Ba6RhIr (C2/m) was studied in r²SCAN+rVV10 (remark: metallic, and in good metals electrons carry most of the heat), where its ratio of bulk modulus to shear modulus equals 1.57, its compressional wave velocity equals 2.23 km s⁻¹, its transverse wave speed cT equals 1.31 km s⁻¹, its average sound velocity equals 1.45 km s⁻¹, its TD equals 120 K and its lower limit of lattice thermal conductivity equals 0.21 W/mK.

Within DFT (r2SCAN), Sr2YRuO6 (P21/c) is found to have a ratio of bulk modulus to shear modulus of 2.08, a compressional wave velocity of 6.63 km s⁻¹, a transverse wave speed cT of 3.59 km s⁻¹, an average sound velocity of 4.00 km s⁻¹, a TD of 498 K and a lower limit of lattice thermal conductivity of 1.3 W/mK.

Within DFT (r2SCAN), Ca4SiSb (P4/mmm) (remark: metallic, and in good metals electrons carry most of the heat) is found to have a ratio of bulk modulus to shear modulus of 1.58, a compressional wave velocity of 5.15 km s⁻¹, a transverse wave speed cT of 3.02 km s⁻¹, an average sound velocity of 3.35 km s⁻¹, a TD of 314 K and a lower limit of lattice thermal conductivity of 0.62 W/mK.

YPtGe2 (Immm) was studied in DFT (r2SCAN) (remark: metallic, and in good metals electrons carry most of the heat), where its ratio of bulk modulus to shear modulus equals 2.10, its compressional wave velocity equals 4.66 km s⁻¹, its transverse wave speed cT equals 2.52 km s⁻¹, its average sound velocity equals 2.81 km s⁻¹, its TD equals 312 K and its lower limit of lattice thermal conductivity equals 0.75 W/mK.

Ag2Au (Cm) was studied in DFT (r2SCAN) (remark: metallic, and in good metals electrons carry most of the heat), where its ratio of bulk modulus to shear modulus equals 4.04, its compressional wave velocity equals 3.45 km s⁻¹, its transverse wave speed cT equals 1.49 km s⁻¹, its average sound velocity equals 1.68 km s⁻¹, its TD equals 193 K and its lower limit of lattice thermal conductivity equals 0.53 W/mK.

Sc4CTe2Se (P2/m) was studied in DFT (r2SCAN) (remark: metallic, and in good metals electrons carry most of the heat), where its ratio of bulk modulus to shear modulus equals 1.51, its compressional wave velocity equals 5.55 km s⁻¹, its transverse wave speed cT equals 3.29 km s⁻¹, its average sound velocity equals 3.64 km s⁻¹, its TD equals 395 K and its lower limit of lattice thermal conductivity equals 0.89 W/mK.

SrZrZn4 (P6/mmm) was studied in DFT (r2SCAN) (remark: metallic, and in good metals electrons carry most of the heat), where its ratio of bulk modulus to shear modulus equals 1.58, its compressional wave velocity equals 4.52 km s⁻¹, its transverse wave speed cT equals 2.65 km s⁻¹, its average sound velocity equals 2.94 km s⁻¹, its TD equals 318 K and its lower limit of lattice thermal conductivity equals 0.72 W/mK.

Within r²SCAN+rVV10, CuS2O5 (C2/c) is found to have a ratio of bulk modulus to shear modulus of 2.39, a compressional wave velocity of 3.33 km s⁻¹, a transverse wave speed cT of 1.73 km s⁻¹, an average sound velocity of 1.93 km s⁻¹, a TD of 242 K and a lower limit of lattice thermal conductivity of 0.67 W/mK.

Within DFT (r2SCAN), ScRhCuZn (I-4m2) (remark: metallic, and in good metals electrons carry most of the heat) is found to have a ratio of bulk modulus to shear modulus of 2.88, a compressional wave velocity of 5.08 km s⁻¹, a transverse wave speed cT of 2.48 km s⁻¹, an average sound velocity of 2.78 km s⁻¹, a TD of 339 K and a lower limit of lattice thermal conductivity of 0.93 W/mK.

HfZrInC (P-6m2) was studied in DFT (r2SCAN) (remark: metallic, and in good metals electrons carry most of the heat), where its ratio of bulk modulus to shear modulus equals 1.40, its compressional wave velocity equals 5.32 km s⁻¹, its transverse wave speed cT equals 3.22 km s⁻¹, its average sound velocity equals 3.56 km s⁻¹, its TD equals 405 K and its lower limit of lattice thermal conductivity equals 0.95 W/mK.

Y3MgIr3Zn2 (Amm2) was studied in DFT (r2SCAN) (remark: metallic, and in good metals electrons carry most of the heat), where its ratio of bulk modulus to shear modulus equals 2.73, its compressional wave velocity equals 4.21 km s⁻¹, its transverse wave speed cT equals 2.09 km s⁻¹, its average sound velocity equals 2.35 km s⁻¹, its TD equals 260 K and its lower limit of lattice thermal conductivity equals 0.65 W/mK.

C22H14N2 (P-1) was studied in r²SCAN+rVV10, where its ratio of bulk modulus to shear modulus equals 2.29, its compressional wave velocity equals 3.96 km s⁻¹, its transverse wave speed cT equals 2.08 km s⁻¹, its average sound velocity equals 2.32 km s⁻¹, its TD equals 316 K and its lower limit of lattice thermal conductivity equals 0.94 W/mK.

Within r²SCAN+rVV10, AgF2 (Pbcn) is found to have a ratio of bulk modulus to shear modulus of 2.10, a compressional wave velocity of 3.34 km s⁻¹, a transverse wave speed cT of 1.80 km s⁻¹, an average sound velocity of 2.01 km s⁻¹, a TD of 255 K and a lower limit of lattice thermal conductivity of 0.70 W/mK.

Within DFT (r2SCAN), Cs3Li2GaMo4O16 (I-42d) is found to have a ratio of bulk modulus to shear modulus of 1.54, a compressional wave velocity of 3.24 km s⁻¹, a transverse wave speed cT of 1.91 km s⁻¹, an average sound velocity of 2.12 km s⁻¹, a TD of 243 K and a lower limit of lattice thermal conductivity of 0.58 W/mK.

Zr2TiPd (P4/mmm) was studied in DFT (r2SCAN) (remark: metallic, and in good metals electrons carry most of the heat), where its ratio of bulk modulus to shear modulus equals 3.14, its compressional wave velocity equals 4.79 km s⁻¹, its transverse wave speed cT equals 2.27 km s⁻¹, its average sound velocity equals 2.55 km s⁻¹, its TD equals 283 K and its lower limit of lattice thermal conductivity equals 0.72 W/mK.

Within DFT (r2SCAN), La3CuSiS7 (P63) is found to have a ratio of bulk modulus to shear modulus of 1.90, a compressional wave velocity of 5.02 km s⁻¹, a transverse wave speed cT of 2.79 km s⁻¹, an average sound velocity of 3.11 km s⁻¹, a TD of 327 K and a lower limit of lattice thermal conductivity of 0.74 W/mK.

Within r²SCAN+rVV10, C4H6Cl4N2Te (P-1) is found to have a ratio of bulk modulus to shear modulus of 1.92, a compressional wave velocity of 2.85 km s⁻¹, a transverse wave speed cT of 1.58 km s⁻¹, an average sound velocity of 1.76 km s⁻¹, a TD of 210 K and a lower limit of lattice thermal conductivity of 0.54 W/mK.

In the lab, HfO2 (P21/c) shows a Debye temperature of 484 K (polycrystal, from elastic constants, from sonic-resonance elastic moduli). Within DFT (r2SCAN), monoclinic HfO2 (P21/c) is found to have a ratio of bulk modulus to shear modulus of 2.00, a compressional wave velocity of 5.84 km s⁻¹, a transverse wave speed cT of 3.20 km s⁻¹, an average sound velocity of 3.56 km s⁻¹, a TD of 470 K and a lower limit of lattice thermal conductivity of 1.3 W/mK.

Within DFT (r2SCAN), CaYNi4 (F-43m) (remark: metallic, and in good metals electrons carry most of the heat) is found to have a ratio of bulk modulus to shear modulus of 2.62, a compressional wave velocity of 5.09 km s⁻¹, a transverse wave speed cT of 2.56 km s⁻¹, an average sound velocity of 2.87 km s⁻¹, a TD of 346 K and a lower limit of lattice thermal conductivity of 0.93 W/mK.

Within DFT (r2SCAN), MgNiRhGa (F-43m) (remark: metallic, and in good metals electrons carry most of the heat) is found to have a ratio of bulk modulus to shear modulus of 3.74, a compressional wave velocity of 5.14 km s⁻¹, a transverse wave speed cT of 2.28 km s⁻¹, an average sound velocity of 2.57 km s⁻¹, a TD of 324 K and a lower limit of lattice thermal conductivity of 0.96 W/mK.

BaBS3 (P1) was studied in r²SCAN+rVV10, where its ratio of bulk modulus to shear modulus equals 1.96, its compressional wave velocity equals 3.27 km s⁻¹, its transverse wave speed cT equals 1.80 km s⁻¹, its average sound velocity equals 2.01 km s⁻¹, its TD equals 204 K and its lower limit of lattice thermal conductivity equals 0.45 W/mK.

MnAl6Si2 (P-62m) was studied in DFT (r2SCAN) (remark: metallic, and in good metals electrons carry most of the heat), where its ratio of bulk modulus to shear modulus equals 1.77, its compressional wave velocity equals 7.02 km s⁻¹, its transverse wave speed cT equals 3.98 km s⁻¹, its average sound velocity equals 4.43 km s⁻¹, its TD equals 530 K and its lower limit of lattice thermal conductivity equals 1.3 W/mK.

Within r²SCAN+rVV10, TlFeSe2 (C2/m) is found to have a ratio of bulk modulus to shear modulus of 3.08, a compressional wave velocity of 2.33 km s⁻¹, a transverse wave speed cT of 1.11 km s⁻¹, an average sound velocity of 1.25 km s⁻¹, a TD of 126 K and a lower limit of lattice thermal conductivity of 0.29 W/mK.

Within r²SCAN+rVV10, CoAu2(CN)8·8H2O (P-1) is found to have a ratio of bulk modulus to shear modulus of 2.50, a compressional wave velocity of 3.49 km s⁻¹, a transverse wave speed cT of 1.78 km s⁻¹, an average sound velocity of 2.00 km s⁻¹, a TD of 262 K and a lower limit of lattice thermal conductivity of 0.76 W/mK.

Within DFT (r2SCAN), Ba8Cr3N8 (C2/m) is found to have a ratio of bulk modulus to shear modulus of 2.06, a compressional wave velocity of 3.90 km s⁻¹, a transverse wave speed cT of 2.12 km s⁻¹, an average sound velocity of 2.36 km s⁻¹, a TD of 248 K and a lower limit of lattice thermal conductivity of 0.56 W/mK.

K2ZnGe2O6 (C2221) was studied in DFT (r2SCAN), where its ratio of bulk modulus to shear modulus equals 2.10, its compressional wave velocity equals 4.61 km s⁻¹, its transverse wave speed cT equals 2.49 km s⁻¹, its average sound velocity equals 2.77 km s⁻¹, its TD equals 332 K and its lower limit of lattice thermal conductivity equals 0.86 W/mK.

Within DFT (r2SCAN), Ca2Au3InAl4 (P-4m2) (remark: metallic, and in good metals electrons carry most of the heat) is found to have a ratio of bulk modulus to shear modulus of 2.82, a compressional wave velocity of 4.11 km s⁻¹, a transverse wave speed cT of 2.02 km s⁻¹, an average sound velocity of 2.26 km s⁻¹, a TD of 245 K and a lower limit of lattice thermal conductivity of 0.60 W/mK.

BaCuScTe3 (P21/m) was studied in r²SCAN+rVV10, where its ratio of bulk modulus to shear modulus equals 1.80, its compressional wave velocity equals 3.55 km s⁻¹, its transverse wave speed cT equals 2.00 km s⁻¹, its average sound velocity equals 2.23 km s⁻¹, its TD equals 213 K and its lower limit of lattice thermal conductivity equals 0.43 W/mK.

Within DFT (r2SCAN), Sc4C2AsS (P-6m2) (remark: metallic, and in good metals electrons carry most of the heat) is found to have a ratio of bulk modulus to shear modulus of 1.51, a compressional wave velocity of 7.65 km s⁻¹, a transverse wave speed cT of 4.54 km s⁻¹, an average sound velocity of 5.02 km s⁻¹, a TD of 596 K and a lower limit of lattice thermal conductivity of 1.5 W/mK.

SrZn11Al (C2/m) was studied in DFT (r2SCAN) (remark: metallic, and in good metals electrons carry most of the heat), where its ratio of bulk modulus to shear modulus equals 1.40, its compressional wave velocity equals 4.73 km s⁻¹, its transverse wave speed cT equals 2.86 km s⁻¹, its average sound velocity equals 3.16 km s⁻¹, its TD equals 373 K and its lower limit of lattice thermal conductivity equals 0.91 W/mK.

LaIrCuGe2 (I-4m2) was studied in DFT (r2SCAN) (remark: metallic, and in good metals electrons carry most of the heat), where its ratio of bulk modulus to shear modulus equals 2.87, its compressional wave velocity equals 4.19 km s⁻¹, its transverse wave speed cT equals 2.04 km s⁻¹, its average sound velocity equals 2.30 km s⁻¹, its TD equals 258 K and its lower limit of lattice thermal conductivity equals 0.66 W/mK.

CaGeN2 (Pna21) was studied in DFT (r2SCAN), where its ratio of bulk modulus to shear modulus equals 1.98, its compressional wave velocity equals 6.44 km s⁻¹, its transverse wave speed cT equals 3.54 km s⁻¹, its average sound velocity equals 3.94 km s⁻¹, its TD equals 493 K and its lower limit of lattice thermal conductivity equals 1.3 W/mK.